DFT results

* MgPb3Se4 (space group R-3m, rhombohedral): LAK (remark: doubtful: it includes the strain energy of another functional's geometry) formation energy -0.81 eV/atom
* L10 FePt (space group P4/mmm, tetragonal), +1% biaxial strain parallel to (001), zero out-of-plane strain: GGA-PBE net magnetic moment 1.67 μB/atom; vs observed: unstrained FePt (P4/mmm): net moment 1.7 μB/atom
* ordered InAs0.5Sb0.5 (space group P-4m2, tetragonal), 3 GPa: GGA-PBE lowest optical phonon at the zone centre (negative if imaginary) 33.93 cm⁻¹
* ordered GeS0.5Te0.5 (space group Cm, monoclinic), 2 GPa: r²SCAN volume 23.3 Å³/atom
* SeTe2Zn3 (space group P3m1, trigonal): Stillinger-Weber (force field) bulk modulus 70 GPa
* ZrHf3Si8 (space group Amm2): GGA-PBE volume 16.5 Å³/atom
* Re7Ta3 (space group P3m1, trigonal), 6 GPa: LDA density of states within about 0.2 eV of the Fermi level 0.918 states/eV per atom
* As4Cs4GaV (space group I222, orthorhombic), biaxial ε_∥ = -1.2%, (010) plane: GGA-PBEsol density of states within about 0.2 eV of the Fermi level 0.199 states/eV per atom, largest spin moment on one atom 0.069 μB, energy relative to the unstrained cell 1.228 meV/atom, mean in-plane stress, positive in tension -0.482 GPa
* MoSSe, sheet: GGA-PBE lattice constant a 3.249 Å, mean distance to the nearest neighbour 2.458 Å, height between the outermost atoms 3.234 Å, shortest distance from S to its first shell of neighbours 2.420 Å, longest distance from S to its first shell of neighbours 2.420 Å
* Bi2GeSb2Te7 (space group P3m1, trigonal), biaxial ε_∥ = -1.6%, (0001) plane: rev-vdW-DF2 volume 32.0 Å³/atom
* Al4La (space group I4/mmm, tetragonal): GGA-PBEsol volume 20.8 Å³/atom
* O6Pb2SnTi (space group Pmm2, orthorhombic): GW (G₀W₀@PBEsol) calculated smallest direct gap 3.714 eV
* cubic O3SrTi (space group Pm-3m, cubic), +2.4% strain applied along the [111] axis: PBE+U calculated smallest direct gap 2.305 eV; vs observed: unstrained O3SrTi (Pm-3m): smallest direct gap 3.74 eV (photoelectrolysis quantum efficiency)
* GaIn5N6 (space group P3m1), +1.5% biaxial strain in the (11-20) plane: GGA-PBE lattice constant a 3.553 Å, lattice constant c 17.42 Å, density 6.432 g/cm³, mean distance to the nearest neighbour 2.136 Å, shortest distance from In to its first shell of neighbours 2.171 Å, longest distance from In to its first shell of neighbours 2.226 Å
* Fe2P-type BaCl2: r2SCAN+D3(BJ) calculated band gap 5.06 eV
* CoFePd2 (space group Fm-3m, cubic): GGA-PBE density of states within about 0.2 eV of the Fermi level 1.441 states/eV per atom, mean Fermi velocity 2.276 10⁵ m/s, spin polarisation near the Fermi level -86.49 %, largest spin moment on one atom 3.070 μB
* ordered In1.5Al0.5O3 (space group R3, rhombohedral): GGA-PBE volume 11.9 Å³/atom
* WMo (space group Cmmm), +0.8% biaxial strain in the (100) plane: r²SCAN volume 16.0 Å³/atom
* B3Fe17Y2 (space group R-3m, rhombohedral): GGA-PBE net magnetic moment 1.56 μB/atom
* Ca2TiZrO6 (space group P4/mmm), at 4.5 GPa: GGA-PBEsol calculated smallest direct gap 1.898 eV
* AgNb3PtW3 (space group Pmmm, orthorhombic): GGA-PBEsol bulk modulus 242 GPa
* INa (space group Pm-3m, cubic): PET-MAD-S 1.6 (machine-learned potential) volume 32.2 Å³/atom; vs observed: INa (Fm-3m): volume 33.90 Å³/atom (diffraction)
* ordered In0.5Ga0.5N (space group P3m1, trigonal), biaxial ε_∥ = +3%, (0001) plane: HSE06@PBE calculated band gap 1.21 eV; vs observed: In0.5Ga0.5N (alloy, wurtzite, P63mc): band gap 1.75 eV (film, 295 K, optical absorption)
* MnP-type AsFe: GGA-PBE volume 13.5 Å³/atom; vs observed: volume 13.81 Å³/atom (diffraction)
* FO7Sb3 (space group Cmmm, orthorhombic): GGA-PBEsol density of states within about 0.4 eV of the Fermi level 0.095 states/eV per atom
* MoSe6TaV2 (space group R3, rhombohedral): GGA-PBE (remark: doubtful) density 6.932 g/cm³, mean distance to the nearest neighbour 2.551 Å, lattice constant a 6.337 Å, lattice constant c 17.62 Å, mean distance from the Se site to its 4 nearest neighbours 2.580 Å
* Cd7Sn (space group P4/mmm, tetragonal): PET-OMat-S (machine-learned potential) formation energy 0.02 eV/atom
* ZrMo3Te8 (space group Pm), +2.4% uniaxial strain along [001]: rVV10 density of states within about 0.4 eV of the Fermi level 0.540 states/eV per atom, energy relative to the unstrained cell 1.547 meV/atom, uniaxial stress, positive in tension 0.678 GPa
* In2TeSe (space group P63mc): r2SCAN+D3(BJ) formation energy -0.54 eV/atom
* AgIn (space group P3m1), +1.6% uniaxial strain along [0001], other dimensions held: r²SCAN (remark: doubtful) density of states within about 0.2 eV of the Fermi level 0.312 states/eV per atom
* AgAl4Cu (space group P4/mmm, tetragonal): MACE-MPA-0 (machine-learned potential) volume 18.4 Å³/atom
* AsBiMnRh (space group P3m1, trigonal): PET-OMat-S (machine-learned potential) lowest optical phonon at the zone centre (negative if imaginary) 118.0 cm⁻¹